DFT results

1. MgP2H10O10 (P-1): r²SCAN+rVV10 computed widest gap near the Fermi level 6.028 eV, computed gap between filled and empty levels 6.028 eV
2. Cr2ZrS4, (001) thin film, about 11 Å thick (on the ordered crystal's own axes), with O for the outermost S: DFT-LDA net moment 0.6 μB/atom
3. CaAg2TeSe4 (Imma, no. 74): DFT (r2SCAN) volume 24 Å³/atom
4. Ca2Cu2PAs (P-6m2, no. 187), (11-20) face, 8.1 Å film: DFT (r2SCAN) computed band gap 1.0 eV
5. Sc2Pd2Ag (P4/mbm, no. 127), (1 0 0) face, 14.7 Å film: HISS computed band gap 0.0 eV
6. Mg2Sc2Au2AgZn (P-4m2, no. 115), neutral antisite silver on the gold sublattice (site 2 of 2), 32-atom cell, from the pure elements: r²SCAN+D3(BJ) defect formation energy 1.1 eV
7. LuInI6 (C2, no. 5), ultrathin sheet, 1 layer: r²SCAN+D3(BJ) cleavage energy 0.2 J/m2
8. MoNi2Si3 (R3m, no. 160): DFT (r2SCAN) lattice constant a 3.742 Å, lattice constant c 20.20 Å, density 6.051 g/cm³, mean distance to the nearest neighbour 2.319 Å, shortest distance between two atoms 2.262 Å
9. Pt, (111) thin film, about 9 Å thick, with Ni for the outermost Pt: HISS (remark: doubtful: the cells may be in different spin or electronic states, so their differences needn't come from the stated change) work function 4.5 eV
10. Cu3Au-type Ni3In, silicon substituting for nickel, 1 in 24: DFT (PBEsol) density of states within about 0.4 eV of the Fermi level 1.090 states/eV per atom, largest spin moment on one atom 0.001 μB
11. Ni6ZnAl8 (R-3), neutral O interstitial, 60-atom cell, from the pure elements: SOGGA (remark: doubtful: it includes the strain energy of another functional's geometry) defect formation energy -1.9 eV
12. Hf4TaMo3Ge4 (Pm): DFT (r2SCAN) energy of formation -0.6 eV/atom
13. PbGe4SeSTe3 (Cm, no. 8): DFT (r2SCAN) mean electron mass 0.30 m_e
14. L12 FePd3, cadmium substituting for iron, 1 in 8: OFR2 (remark: doubtful: it includes the strain energy of another functional's geometry) substitution energy -0.7 eV
15. Hf3TiO8 (Pm), P substituting for O (site 4 of 8), 1 in 32: hybrid DFT (HSE06) computed widest gap near the Fermi level 1.234 eV, computed gap between filled and empty levels 1.234 eV, net spin moment of the cell 1 μB, largest spin moment on one atom 0.359 μB
16. 2H-NbSe2 (P6_3/mmc, no. 194), arsenic substituting for selenium, 1 in 16: DFT (r2SCAN) (remark: doubtful: the cells may differ in a second way, such as a distortion that only some of them made, so their differences needn't come from the stated change) density of states within about 0.4 eV of the Fermi level 0.661 states/eV per atom
17. In6Ga2As7Sb (Cm, no. 8), magnesium substituting for indium (site 2 of 6), 1 in 18: SG4 (remark: doubtful: it includes the strain energy of another functional's geometry) substitution energy 0.1 eV
18. BaAlSnH (P3m1, no. 156): mTASK hole mass (harmonic mean over directions) 0.189 m_e
19. LaHfCo10 (Pmmm), neutral La interstitial, 24-atom cell, from the pure elements: DFT (r2SCAN) defect formation energy 4.4 eV
20. Ti3Zn2Ga (P4/mmm, no. 123): DFT-LDA density of states within about 0.2 eV of the Fermi level 0.979 states/eV per atom
21. Mg8LaSb6 (R-3): WC density of states within about 0.4 eV of the Fermi level 0.206 states/eV per atom
22. BaLa4FeCu4O13 (P4/m, no. 83), neutral oxygen-site vacancy (next to 2 Fe), 46-atom cell: SOGGA (remark: doubtful) net spin moment of the cell 7.208 μB
23. TaMnGe (P-62m, no. 189), (10-10) face, 11.1 Å film: HSE12s (remark: doubtful: the result may owe much to the strain of another method's geometry) net moment 0.9 μB/atom
24. Zn4SSe2Te (Cm), Cl substituting for S, 1 in 4: DFT (r2SCAN) computed widest gap near the Fermi level 1.543 eV, computed gap between filled and empty levels 0.000 eV
25. Pt3Sn4 (R-3m, no. 166), lead substituting for tin (7-fold site), 6.25% Pb: DFT (r2SCAN) density of states within about 0.4 eV of the Fermi level 0.317 states/eV per atom
26. Au (C2/m, no. 12), (1 1 0) face, 9.9 Å film: rMS-RPBEl (remark: doubtful) work function 5.1 eV; vs measured: Au (fcc, Fm-3m): work function = 5.37 eV ((110) face)
27. TaMn2B4 (Immm, no. 71), (0 1 0) face, 6.2 Å film: hybrid DFT (HSE06) computed band gap 0.0 eV
28. 1T-TaS2, copper substituting for tantalum, 1 in 9: rVV10 density of states within about 0.4 eV of the Fermi level 0.392 states/eV per atom
29. YHfNi2Al4 (Amm2, no. 38), neutral antisite aluminum on the hafnium sublattice, 32-atom cell: DFT-LDA density of states within about 0.4 eV of the Fermi level 0.383 states/eV per atom
30. Ti3TaRu4 (P4/mmm, no. 123), (1 1 0) face, 6.5 Å film: DFT (r2SCAN) surface energy 2.7 J/m2
31. SrCrF4 (I4/mcm, no. 140), oxygen substituting for fluorine, 1 in 16: DFT (r2SCAN) net spin moment of the cell 15 μB, largest spin moment on one atom 3.237 μB
32. Ba2BiTaO6 (R-3), Zr substituting for Bi, 1 in 4: vdW-DF3-opt1 (remark: doubtful: it includes the strain energy of another functional's geometry) substitution energy -5.0 eV